Calculated properties

formula; space group; system; functional; remark; result; measured
ScZnInO4; Imma; -; PET-OMat-S (machine-learned potential); -; B_0 140 GPa; -
CdGa₂S₄ (cadmium thiogallate); I4̄; in the CoGa₂S₄ lattice; MACE-MPA-0 (machine-learned potential); -; lowest q = 0 optical phonon frequency ν_opt (minus sign if imaginary) 86.59 cm⁻¹; -
SrAu₂Si₂ (strontium gold silicide); I4/mmm; -; PBEsol; -; "ρ_ab (phonon-limited, 300 K) 17.68 uOhm cm; c-axis electron-phonon resistivity at 300 K 11.29 uOhm cm; electron-phonon coupling strength λ 0.410; electronic MFP λ_e (T = 300 K) 9.937 nm"; -
Ga₂In₅P₃As₄; R3m; -; PET-OMAD-S (machine-learned potential); -; heat of formation -0.21 eV/atom; -
Ba₂HfS₄ (barium hafnium sulfide); I4/mmm; (001)-plane biaxial strain: -2.25%, cell clamped out of plane; LDA; -; "strain-induced change in total energy 15.77 meV atom⁻¹; average in-plane stress (tensile positive) -4.521 GPa"; -
Li₂Cs₂SSe; P4mm; -; mTASK; -; directionally averaged hole effective mass (harmonic mean) 1.371 m0; -
HfGeO₄ (hafnium germanate); I4₁/amd; -; r2SCAN; -; V/N 11.6 Å^3/atom; HfGeO4 (I41/a): volume 10.34 Å³/atom (diffraction)
intermetallic Nb₂IrRh; P4/mmm; -; SevenNet-0 (machine-learned potential); -; lowest q = 0 optical phonon frequency ν_opt (minus sign if imaginary) 61.74 cm⁻¹; -
AlGa₂NP₂; I4̄m2; -; PBEsol; -; m_e* 0.15 m0; -
CaBi2ZrO6; R-3; -; vdW-DF-cx+U+SOC; -; m_e* 0.67 m0; -
intermetallic Co₄CuAgAl₄; Pm; -; PBEsol+SOC; -; total magnetic moment per atom 0.30 μ_B/atom; -
Ga₄Se₂Te₃S; P1; -; PET-OMat-S (machine-learned potential); -; "Voigt–Reuss–Hill shear modulus 16.91 GPa; VRH Young's modulus 40.63 GPa; highest phonon frequency at q = 0 for the cell used in the calculation 283.5 cm⁻¹; energy relative to the composition-weighted average of Ga₂SeTe₂ and Ga₂SeS₂ in their Imm2 forms 15.51 meV atom⁻¹; polycrystalline Poisson's ratio ν (Hill average) 0.201; longitudinal wave speed c_L in a polycrystal 3.068 km/s"; -
AlGa₃Sb₂As₂; Pmm2; -; PET-MAD-S 1.6 (machine-learned potential); -; θ_D from the mean sound velocity 291.5 K; -
Pt4Ag; C2/m; -; PET-OMat-S (machine-learned potential); -; highest phonon frequency at q = 0 for the cell used in the calculation 203.5 cm⁻¹; -
TaV₂N₃ (tantalum vanadium nitride); R32; -; r2SCAN+SOC; -; heat of formation -1.33 eV/atom; -
CoCs₂S₂F; P3̄m1; under uniaxial strain of +1.5% in the [0001] direction; r2SCAN; -; V/N 22.3 Å^3/atom; -
Zr₃C₂ (zirconium carbide); P3̄m1; -1.5% biaxial strain parallel to (112̄0); r2SCAN; without LO-TO splitting; highest optical phonon frequency at Γ 576 cm⁻¹; -
Ir2PtNi; Pmmm; -; r2SCAN; -; heat of formation 0.09 eV/atom; -
intermetallic Ta₅Ru; C2/m; under uniaxial strain of +3% in the [010] direction, other dimensions fixed; HSE06; -; "DOS within ~0.2 eV of E_F 0.550 states/eV per atom; strain-induced change in total energy 16.07 meV atom⁻¹; uniaxial stress (tension positive) 9.532 GPa"; -
ZnAg₂GeTe₄; I4̄2m; -; MACE-MPA-0 (machine-learned potential); -; "Voigt–Reuss–Hill shear modulus 10.64 GPa; VRH Young's modulus 29.08 GPa; single-crystal elastic constant C11 42.23 GPa; single-crystal elastic constant C12 30.84 GPa; single-crystal elastic constant C13 32.70 GPa; single-crystal elastic constant C33 51.41 GPa"; -
NaLaTi2O6; R3; -; PBEsol; without LO-TO splitting; highest optical phonon frequency at Γ 818 cm⁻¹; -
paraelectric barium monoaluminate; -; -; r2SCAN; -; theoretical smallest direct gap 4.689 eV; BaAl2O4 (P63): band gap 5.8 eV (approximate)
Zr₂NbMoC₃ (zirconium niobium molybdenum carbide); R3m; in the Ta₂NbMoC₃ lattice; LDA; -; DOS within ~0.2 eV of E_F 0.437 states/eV per atom; -
MgAg₂Te₂ (magnesium silver telluride); P3̄m1; -; LDA; doubtful; "⟨ε_∞⟩ 13.86; long-wavelength refractive index n_∞ averaged over polarisation directions 3.723"; -
Sn₃TeS₂Se₃; P3m1; in the Pt₃TeS₂Se₃ lattice; r2SCAN+D3(BJ); -; DOS within ~0.2 eV of E_F 0.137 states/eV per atom; -
intermetallic La₃YRh₄; Cm; -; r2SCAN; -; V/N 22.9 Å^3/atom; -
Li3LuAs2; P-3m1; -; PBEsol; without LO-TO splitting; highest optical phonon frequency at Γ 464 cm⁻¹; -
CdTiN₂ (cadmium titanium nitride); R3̄m; -; MACE-MPA-0 (machine-learned potential); -; lowest q = 0 optical phonon frequency ν_opt (minus sign if imaginary) -161.4 cm⁻¹; -
ZnHg₃STe₃; R3m; +2.4% biaxial strain parallel to (112̄0); HISS; -; "theoretical smallest direct gap 0.667 eV; strain-induced change in total energy 9.087 meV atom⁻¹; average in-plane stress (tensile positive) 1.983 GPa"; -
SnTi₂Se₆ (tin titanium selenide); R3̄; -; rev-vdW-DF2; -; heat of formation -0.82 eV/atom; -
Au₄SnSb (gold tin antimonide); P4mm; -; HISS; -; V/N 20.6 Å^3/atom; -
Si₂GeSn; P3m1; under 1.5 GPa; GFN1-xTB (tight binding); -; V/N 24.1 Å^3/atom; -